Simulation summary

In the lab, Mg2Si (Fm-3m) shows a band gap of 0.77 eV (antifluorite, 0 K, indirect). According to an optimally tuned hybrid, antifluorite magnesium silicide has a calculated band-gap energy of 0.55 eV.

According to HSE06, Cu3RbS2 (P-3m1) has a calculated band-gap energy of 2.49 eV.

At the HSE06 level, PbK2Te2 (C2/c) shows a calculated band-gap energy of 1.83 eV.

According to HSE06, BaGeTeO6 (P312) has a calculated band-gap energy of 5.03 eV.

In experiments on GaS (3-layer polytype, R-3m), the band gap is 2.55 eV (film, room-temperature photoluminescence). According to HSE06+D3, GaS (R-3m) has a calculated band-gap energy of 2.24 eV.

When PbBr2 (Pnma) is measured, the optical gap is 3.93 eV (8 K, two-photon excitation spectroscopy). At the HSE06 level, cotunnite-type PbBr2 (Pnma) shows a calculated band-gap energy of 4.05 eV.

According to HSE06, Ca5Si2N6 (C2/c) has a calculated band-gap energy of 3.39 eV.

At the r2SCAN level, Zr3Zn3N (Fd-3m) shows a calculated band-gap energy of 0.00 eV.